Calculated properties

anti-CdI2-type dititanium oxide (space group P-3m1), (0001)-plane biaxial strain: -3%
functional: PET-OMAD-S (machine-learned potential)
remark: without LO-TO splitting
highest zone-center phonon frequency: 539 cm⁻¹

gamma-germanium nitride, (001)-plane biaxial strain: +0.75%
functional: PBEsol
remark: without LO-TO splitting
highest zone-center phonon frequency: 814 cm⁻¹
experiment: unstrained Ge3N4 (Fd-3m): highest zone-centre phonon = 854 cm⁻¹ (polycrystal, Raman)

NbW3C2N2 (space group Pmm2)
functional: PET-MAD-S 1.6 (machine-learned potential)
lowest optical phonon at the zone centre (negative if imaginary): 141.9 cm⁻¹

Ag3Sb (space group Pmm2)
functional: LDA
remark: doubtful: it includes the strain energy of another functional's geometry
energy relative to the Pmmn structure: 52.14 meV/atom

cubic perovskite BaGeO3 (space group Pm-3m), started as C2/m
functional: WC
theoretical band gap: 0.00 eV

SnZrBa₂O₆ (space group P4/mmm), constrained to the Ba₂TiSnO₆ lattice
functional: PBEsol
mean distance to the nearest neighbour: 2.190 Å
mean distance from the Zr site to its 6 nearest neighbours: 2.037 Å

MoTiCrN₃ (space group P3m1)
functional: PBEsol
remark: doubtful
theoretical band gap: 0.00 eV

InScYN₃ (space group P-3m1), P-3m1 ordering, 0% unlike pairs
functional: PBE
energy relative to the P3m1 order: -1.167 meV/atom